First-principles data

SiGe [P-6m2, #187], (0001) biaxial strain, ε = +0.8% / r2SCAN (remark: without LO-TO splitting) / top zone-centre optical mode: 468 cm-1; vs experiment: Si0.5Ge0.5 (diamond-type random alloy, Fd-3m): highest zone-centre phonon 490 cm⁻¹ (film, 300 K, Raman scattering)
Cd3Pd [Pm-3m, #221], +1.5% uniaxial deformation along [001] / vdW-DF2 (remark: without LO-TO splitting) / top zone-centre optical mode: 142 cm-1
Ta3Si4C5Ge2 [Cm, #8] / PET-OMat-S (machine-learned potential) (remark: without LO-TO splitting) / top zone-centre optical mode: 858 cm-1
Sn2GeSi [Pm] / SevenNet-0 (machine-learned potential) (remark: without LO-TO splitting) / top zone-centre optical mode: 401 cm-1
Al4GaPAs4 [R3m, #160], +2% equibiaxial strain in (0001), other strain components zero / PBE (remark: without LO-TO splitting) / top zone-centre optical mode: 412 cm-1
wurtzite ZnS [P6_3mc, #186], +0.8% uniaxial deformation along [11-20] / Stillinger-Weber (force field) (remark: without LO-TO splitting) / top zone-centre optical mode: 473 cm-1; vs experiment: unstrained ZnS (F-43m): highest zone-centre phonon 277 cm⁻¹ (Raman scattering at room temperature)
KCsS [F-43m, #216] / r2SCAN+D4 (remark: without LO-TO splitting) / top zone-centre optical mode: 148 cm-1
Sn2AlTaO6 [P4/mmm] / MACE-MPA-0 (machine-learned potential) (remark: without LO-TO splitting) / top zone-centre optical mode: 648 cm-1
HgBe3S2Se2 [Pmm2] / PET-MAD-S 1.6+D3(BJ) (machine-learned potential) (remark: without LO-TO splitting) / top zone-centre optical mode: 609 cm-1
BiAs [R3m, #160] / PBE (remark: without LO-TO splitting) / top zone-centre optical mode: 154 cm-1
HfN [Fm-3m], on the lattice of InN / PW91 (remark: without LO-TO splitting) / top zone-centre optical mode: 379 cm-1
BaAl2ZrO6 [R32] / rigid-ion Morse (force field) (remark: without LO-TO splitting) / top zone-centre optical mode: 866 cm-1